With rVV10, we obtain for cubic CdO [#225] a lattice constant a of 4.783 Å. In the lab, it shows a = 4.695 Å (298 K).
With optB88-vdW, we obtain for tetragonal SrAuSi$_3$ [#107] a formation energy of -0.35 eV/atom.
With HSE06, we obtain for cubic TiFe [#221] a formation energy of -0.14 eV/atom. Experiment gives it a formation enthalpy of -45 kJ/mol (298 K, solution calorimetry in liquid Al).
With GGA-PBEsol, we obtain for C14 TiMn$_2$ a lattice constant c of 7.728 Å. In the lab, TiMn2 (P63/mmc) shows a = 4.825, c = 7.917 Å (C14).
With BLYP, we obtain for face-centered cubic Ni a longitudinal speed of sound of 5.63 km/s, a transverse speed of sound of 2.97 km/s and a Debye temperature of 435 K. As measured, Ni (Fm-3m) has a longitudinal speed of sound of 5810 m/s (fcc, 293 K), a transverse speed of sound of 2990 m/s, or 2.99 km/s (polycrystal, unmagnetized) and a Debye temperature of 456 K (bulk).
With HSE06, we obtain for tetragonal GdRh$_2$Si$_2$ [#139] a Debye temperature of 464 K.
Calculations on perovskite KNiF$_3$ [#221] with PBE+U (remark: in its own antiferromagnetic order) yield a net magnetic moment of 0.00 μB/atom.
Calculations on orthorhombic BaZn$_2$As$_2$ (geometry: r2SCAN) with QSGW with the vertex yield a theoretical least direct gap of 1.09 eV.
With HSE06 with spin-orbit coupling, we obtain for wurtzite BeO (geometry: r2SCAN) a theoretical least direct gap of 9.57 eV. Experimentally, it has a band gap of 10.6 eV (wurtzite).
With vdW-DF-cx, we obtain for Heusler Pd2TiSn [Fm-3m] a formation energy of -0.63 eV/atom.
With GGA-PBE, we obtain for orthorhombic ZnSb a longitudinal speed of sound of 3.72 km/s, a transverse speed of sound of 2.14 km/s and a Debye temperature of 241 K. As measured, ZnSb (Pbca) has a longitudinal speed of sound of 3.912 km/s (300 K, Hill average of the ultrasonic elastic constants of Balazyuk et al.), a transverse speed of sound of 2.25 km/s (at room temperature, from ultrasonic elastic constants) and a Debye temperature of 248 K (orthorhombic ZnSb, single crystal, calorimetric, heat capacity).
Calculations on pyrite-type NiSe$_2$ [#205] with B3LYP yield a spin moment of Ni of 1.43 μB.
Calculations on Cs3Nb2AsSe11 [Cc] with MS2 yield a theoretical band gap of 1.49 eV.
Calculations on triclinic CuSO$_4$·5H$_2$O [#2] with r2SCAN+U+rVV10 yield a net magnetic moment of 0.05 μB/atom.
Calculations on wurtzite CdS with r²SCAN yield a volume of 25.4 Å³/atom. In experiments on CdS (P63mc), the volume is 25.12 Å³/atom (diffraction).
Calculations on monoclinic Ba$_2$V$_4$Te$_3$O$_{18}$ [#15] (geometry: r2SCAN) with PBE0 yield a theoretical band gap of 4.94 eV.
Calculations on PrFe4P12 [Im-3] with r2SCAN+D4 yield a formation energy of -0.58 eV/atom.
Calculations on tetragonal BaMn$_2$As$_2$ [#139] with GGA-PBEsol yield a formation energy of -0.61 eV/atom.
With r²SCAN, we obtain for monoclinic LaVO$_4$ [#14] (remark: without LO-TO splitting) a highest zone-center phonon frequency of 897 cm-1. As measured, it has a highest zone-centre phonon of 881 cm⁻¹ (monazite, infrared).
Calculations on monoclinic Tl$_2$Hg$_3$Te$_4$ [#15] (after r2SCAN+rVV10 structural relaxation) with r2SCANh yield a theoretical least direct gap of 1.43 eV. In experiments on Tl2Hg3Te4 (C2/c), the optical gap is 0.9 eV (at an unstated temperature).
With vdW-DF-cx, we obtain for beta-UO$_3$ [#4] a theoretical least direct gap of 1.44 eV. As measured, it has a band gap of 2.17 eV (experimental value quoted from Idriss).
With GGA-PBE, we obtain for TlSe-type TlInTe$_2$ a longitudinal speed of sound of 2.20 km/s, a transverse speed of sound of 1.24 km/s and a Debye temperature of 125 K. Experimentally, it has a Debye temperature of 148 K (TlSe type).
With r2SCAN0, we obtain for beta-GeS$_2$ a volume of 27.9 Å³/atom. In the lab, it shows a volume of 25.78 Å³/atom (diffraction).
With HSE06, we obtain for monoclinic K$_2$EuGeSe$_5$ [#14] a spin moment of Eu of 6.93 μB.